In experiments on O5 Ta2 (Amm2), the band gap is 4.0 eV (powder, diffuse reflectance). r²SCAN predicts that O5 Ta2 in No. 59 has a calculated direct band gap with SOC of 3.47 eV.
r²SCAN gives La1 Ni1 Zn1 in No. 189 an a-axis plasma energy of 3.2 eV and a ħω_p,c of 4.4 eV.
r2SCAN and r2SCAN+rVV10 gives SrTeSe2 in Pm (remark: signs depend on the cell's orientation) an electronic contribution to the Pockels coefficient r33 of 14.5 pm/V, an electronic contribution to the Pockels coefficient r23 of 8.21 pm/V, an electronic contribution to the Pockels coefficient r42 of 10.2 pm/V, an electronic contribution to the Pockels coefficient r53 of -4.62 pm/V, an electronic contribution to the Pockels coefficient r11 of 6.54 pm/V and an electronic contribution to the Pockels coefficient r13 of -1.61 pm/V.
r2SCAN+U predicts that Cr1 F5 Mn1 in No. 15 (at 300 K) has a median speed of the phonons responsible for heat conduction along the easiest heat-flow direction of 2.9 km/s and a median lifetime of the phonons responsible for heat conduction along the easiest heat-flow direction of 0.62 ps.